First-principles data

According to PBEsol, Ta6NbCo6 in R-3m has a bulk modulus B_0 of 247 GPa.
At the PBEsol level, a neutral Co-on-Ni antisite in MoCoNi2 in I4/mmm (36-atom cell, from the pure elements) shows a defect formation energy of 0.22 eV.
At the HSE06 level, As substituting for P (site 5 of 7) in Ga2Al5P7 in R3m (1 in 21) shows a computed maximum bandgap in the neighbourhood of the Fermi energy of 2.211 eV and a computed HOMO-LUMO gap of 2.211 eV.
According to LDA, Ba2Sr2SeTe3 in Cmmm has a directional harmonic mean hole mass ⟨1/m_h*⟩⁻¹ of 0.411 m₀.
At the LDA level, V_{Fr}× in FrRb3Se2 in P-4m2 (24-atom supercell, elemental reference states) (remark: doubtful: it includes the strain energy of another functional's geometry) shows a defect formation energy of 2.68 eV.
According to PET-MAD-S 1.6 (machine-learned potential), GaIn5P3Sb3 in Pmm2 has a mean atomic volume of 29.1 A^3/atom.
At the HSE06 level, K_{Cs}× in CsKCl2F2 in I4mm (30-atom supercell) shows a computed maximum bandgap in the neighbourhood of the Fermi energy of 4.479 eV and a computed HOMO-LUMO gap of 4.479 eV.
Experiment gives undoped CuGeO3 (Pmma) an optical gap of 3.5 eV (roughly, at an unstated temperature, from the absorption edge). According to HSE06+D3(BJ), Ag substituting for Ge in orthorhombic CuGeO3 in Pmma (1 in 8) (remark: not the ground state) has a computed maximum bandgap in the neighbourhood of the Fermi energy of 1.029 eV, a computed HOMO-LUMO gap of 1.029 eV, a total spin moment m_s of the cell of 5 μB and a largest single-site spin moment (m_max) of 0.761 μB.
According to PBEsol, the (100) surface of Ta2WTiC4 in I-4m2 (4.4 Å film) has a surface energy of 1.85 J/m2.
At the r²SCAN+rVV10 level, V_{Pb}× in lead ferrotantalate in Amm2 (30-atom supercell, elemental reference states) (remark: not the ground state; doubtful: it includes the strain energy of another functional's geometry) shows a defect formation energy of 3.53 eV.
According to PET-MAD-S 1.6 (machine-learned potential), a (100)-oriented strontium zincate surface in Pnma (film 5.8 angstroms in thickness) (remark: doubtful: the cells may differ in a second way, such as a distortion that only some of them made, so their differences needn't come from the stated change) has a surface energy of 1.19 J/m2.
According to HSE06, the (10-10) surface of Sc4Au3Sn in R-3m (4.2 Å film) has a N(E) within ~0.2 eV of E_F of 0.737 states/eV per atom.
According to PBEsol, Fe_{Rh}× in Fe4Rh4Ni5 in P-1 (26-atom supercell) has a N(E) within ~0.4 eV of E_F of 1.116 states/eV per atom, a spin polarisation near the Fermi level of -18.42 %, a total spin moment m_s of the cell of 34.67 μB and a largest single-site spin moment (m_max) of 2.870 μB.
According to OFR2, V_{Ag}× in SrPd4Ag in F-43m (24-atom supercell) has a N(E) within ~0.4 eV of E_F of 0.600 states/eV per atom.
According to HSE06, V_{N}× (next to 1 Hf, 2 Nb and 3 Ti) in HfTi5Nb2N8 in I4/mmm (32-atom supercell, elemental reference states) (remark: doubtful: it includes the strain energy of another functional's geometry) has a defect formation energy of 2.17 eV.
At the HSE06 level, a (101)-oriented Cr2Rh3Zn surface in P4/mmm (film 5.7 angstroms in thickness) (remark: doubtful: it includes the strain energy of another functional's geometry) shows a surface energy of 2.01 J/m2.
At the PET-OMAD-S+D3(BJ) (machine-learned potential) level, P_{Te} (next to 1 Al) in LaAlTe2 in Pm (sublattice concentration 1/12) shows an energy of substitution of 0.21 eV.
At the BLYP level, PdNiF2 in R-3m (remark: doubtful: it includes the strain energy of another functional's geometry) shows an E_form of -1.03 eV/atom.
At the PBEsol level, a (010)-oriented Ba2GeBi2 surface in C2/m (film 4.6 angstroms in thickness) shows a vacuum work function of 3.00 eV.
According to LDA, GaSi2GeC3N in Pm has a mean atomic volume of 10.7 A^3/atom.
At the r²SCAN+rVV10 level, Zn_{Sc}× in ScRhNiZn in F-43m (32-atom supercell, elemental reference states) shows a defect formation energy of 0.86 eV.
According to PBEsol, SrCuZnGe2 in P4/nmm (remark: without LO-TO splitting) has a maximum zone-center phonon frequency (no LO-TO splitting) of 216 cm⁻¹.
At the PBEsol level, TaNi14Ga in P4/mmm shows a N(E) within ~0.4 eV of E_F of 1.348 states/eV per atom, a spin polarisation near the Fermi level of -36.42 % and a largest single-site spin moment (m_max) of 0.661 μB.
According to SOGGA, Ti2Ni9Sb in P4/mmm has a N(E) within ~0.4 eV of E_F of 0.466 states/eV per atom.